[PET-OMat-S+D3(BJ) (machine-learned potential)] In2GaAlSb4 (space group P-4m2): mean atomic volume = 31.9 Å³ per atom
[HISS] MgYScAu₂ (space group I4̄m2): mean atomic volume = 22.4 Å³ per atom
[r2SCAN meta-GGA] CaPdF₆ (space group Fm3̄m), +1% biaxial strain in the (111) plane: mean atomic volume = 17.8 Å³ per atom [experiment: unstrained CaPdF6 (R-3): volume 14.18 Å³/atom (diffraction)]
[TPSS] Ru₂Cu (space group P6₃/mmc): mean atomic volume = 13.2 Å³ per atom
[PET-MAD-S 1.6 (machine-learned potential)] Ba₃SrCl₈ (space group Pm3̄m): mean atomic volume = 31.8 Å³ per atom
[MACE-MPA-0 (machine-learned potential)] BaZrO₃ (space group Cmmm): mean atomic volume = 15.9 Å³ per atom [experiment: BaZrO3 (Pm-3m): volume 14.73 Å³/atom (diffraction)]
[MACE-MPA-0 (machine-learned potential)] NbO-type MoN: mean atomic volume = 12.0 Å³ per atom [experiment: MoN (P63mc): volume 10.01 Å³/atom (diffraction)]
[DFT (PBEsol)] Ti₂TaW₅ (space group C2/m), +1.5% biaxial strain in the (001) plane: mean atomic volume = 16.0 Å³ per atom
[mBEEF] Ti3Mo3Ge2Si (space group P-62m): mean atomic volume = 15.1 Å³ per atom
[HSE06+D3] InBrI₂ (space group P1̄): mean atomic volume = 44.9 Å³ per atom
[DFT-LDA] Li₂InGaTe₄ (space group I4̄): mean atomic volume = 29.9 Å³ per atom
[PET-OMat-S (machine-learned potential)] CaAg₃Ge (space group P4mm): mean atomic volume = 21.7 Å³ per atom
[r2SCAN meta-GGA] Ta₂NbTi₃C₃ (space group P3m1): mean atomic volume = 13.5 Å³ per atom
[HSE06 hybrid DFT] V₂CrFe (space group Fm3̄m): mean atomic volume = 11.6 Å³ per atom
[HISS] ScCo2BSi (space group Fmm2): mean atomic volume = 11.3 Å³ per atom
[r2SCAN meta-GGA] VMoO₂ (space group R3̄m): mean atomic volume = 10.6 Å³ per atom
[HSE06 hybrid DFT] ReIr₅ (space group Cmmm): mean atomic volume = 14.1 Å³ per atom
[r2SCAN meta-GGA] MgAg2SiTe4 (space group I-42m): mean atomic volume = 31.3 Å³ per atom
[r2SCAN meta-GGA] β-RuP4 (space group P-1): mean atomic volume = 15.6 Å³ per atom [experiment: volume 15.44 Å³/atom (diffraction)]
[DFT (PBEsol)] PbSnS₂ (space group R3̄m): mean atomic volume = 24.7 Å³ per atom
[DFT (PBEsol)] V2PtGa (space group P4/mmm): mean atomic volume = 13.7 Å³ per atom
[r2SCAN meta-GGA] Fe₅Pb (space group P3̄m1): mean atomic volume = 13.8 Å³ per atom
[PET-OMat-S (machine-learned potential)] K₂Ca₂IBr₅ (space group P1): mean atomic volume = 39.1 Å³ per atom
[r2SCAN meta-GGA] Ti₂LiSn (space group Cmmm): mean atomic volume = 17.4 Å³ per atom